DFT results

| Compound | Symmetry | Case | Functional | Remark | Result | lab value |
|---|---|---|---|---|---|---|
| Ti2NbCo3 | Amm2 | at 10 GPa | DFT-PBEsol | - | computed bandgap 0.00 eV | - |
| Al2In2NPAs2 | Pmm2 | - | DFT-PBEsol | - | near-Fermi-level density of states (DOS, window half-width ≈ 0.4 eV) 0.069 states/eV per atom | - |
| RbYIn2Br6 | R3 | (10-10) biaxial strain, ε = +0.8% | revPBE0 | - | computed bandgap 4.88 eV | - |
| cesium uranate | I4/mmm | (001) biaxial strain, ε = +0.75% | PBE0+SOC | - | computed bandgap 3.79 eV | - |
| CsRbLiSb | P21/m | - | DFT-HSE06 | - | computed bandgap 1.58 eV | - |
| scheelite LuNbO4 | I41/a | - | r2SCAN+D3(BJ) | - | mean atomic volume 11.8 Å^3/atom | - |
| NaLi2CrF6 | R-3 | - | DFT-r2SCAN | - | crystallographic density D_x 3.088 g/cm3; mean nearest-neighbor separation 1.926 Å; unit-cell parameter a 5.214 Å; lattice parameter c 13.90 Å; mean Cr-site bond distance (CN = 6) 1.916 Å | - |
| Ba2Sr2Sb2O | I4/mmm | - | SevenNet-l3i5 (machine-learned potential) | - | E_f -1.61 eV atom⁻¹ | - |
| RuCu2Al3 | P-3m1 | - | PET-OMat-S (machine-learned potential) | - | shear modulus (VRH average) 48.63 GPa; modulus of elasticity (Hill average) 131.1 GPa; C11 249.3 GPa; C12 110.7 GPa; C13 78.92 GPa; C33 257.3 GPa | - |
| YSc2Si4 | Immm | - | DFT (LDA) | doubtful: it includes the strain energy of another functional's geometry | E_f -0.86 eV atom⁻¹ | - |
| Hf6VCrMn8 | I4/mmm | at the lattice parameters of Ti6VCrMn8 | DFT-r2SCAN | doubtful | compression modulus 275 GPa | - |
| C10H4F2O2S | Pnma | under an applied pressure of 1.5 GPa | r2SCAN+D3(BJ) | - | mean atomic volume 10.2 Å^3/atom | C10H4F2O2S (Pnma) at ambient pressure: volume 11.22 Å³/atom (120 K, diffraction) |
| Cu2NiSn | R3m | under an applied pressure of 10 GPa | DFT-PBEsol | - | near-Fermi-level density of states (DOS, window half-width ≈ 0.2 eV) 0.389 states/eV per atom | - |
| ZrNb4 | C2/m | - | DFT-PBEsol | without LO-TO splitting | top zone-centre optical mode 171 cm⁻¹ | - |
| Mg2SiGeO6 | P1 | uniaxially strained by +1.5% along [001] | DFT-r2SCAN | - | d_max from Mg to its first coordination shell 2.330 Å; mean ε_trans -0.950 % | - |
| Ti3Si4C7 | R3m | +0.8% biaxial strain in the (0001) plane | DFT-r2SCAN | doubtful | electron effective mass m* 0.82 m0 | - |
| TiMoRu2 | P4/mmm | (100)-plane biaxial strain: +1.6%, cell clamped out of plane | DFT-r2SCAN | doubtful: the average over energy may be far from the value at the Fermi level itself, and can even change the other way | near-Fermi-level density of states (DOS, window half-width ≈ 0.2 eV) 0.731 states/eV per atom | - |
| Mg2Zn2S3Te | R3m | - | DFT-PBEsol | - | computed bandgap 0.19 eV | - |
| C4H4I2HgN2 | C2/c | - | HSE06+D3(BJ) | - | electron effective mass m* 0.58 m0 | - |
| Sc2CrIr9 | P4/mmm | - | PET-OMat-S (machine-learned potential) | - | compression modulus 245 GPa | - |
| CoFeAs | P4/nmm | - | DFT-r2SCAN | - | mean atomic volume 12.6 Å^3/atom | - |
| C18H14O2S2 | P-1 | under an applied pressure of 2 GPa | PBEsol+D3(BJ) | - | orientationally averaged effective hole mass (harmonic average) 1.335 m0 | - |
| In2Ga2AlSb5 | C222 | - | DFT-HSE06 | - | ΔE relative to the I-4m2 configuration -0.494 meV/atom | - |
| Pb3Cu2O5 | Immm | - | SevenNet-l3i5 (machine-learned potential) | - | E_f -0.79 eV atom⁻¹ | - |